Computed values

[r2SCAN] cubic rubidium lead iodide [No. 221]: calculated band gap = 1.71 eV
[PBEsol] In2BAs3 [No. 156], +1% uniaxial strain parallel to [0001]: calculated band gap = 0.00 eV
[GW (G0W0 from PBE)] Zn2GeTe3 [No. 156]: calculated band gap = 1.33 eV
[PBE0@PBE] MgZnO2 [R-3m], +4.5% uniaxial strain along [0001]: calculated band gap = 4.51 eV [expt.: MgZnO2 (alloy, P63mc): band gap = 4.5 eV (film)]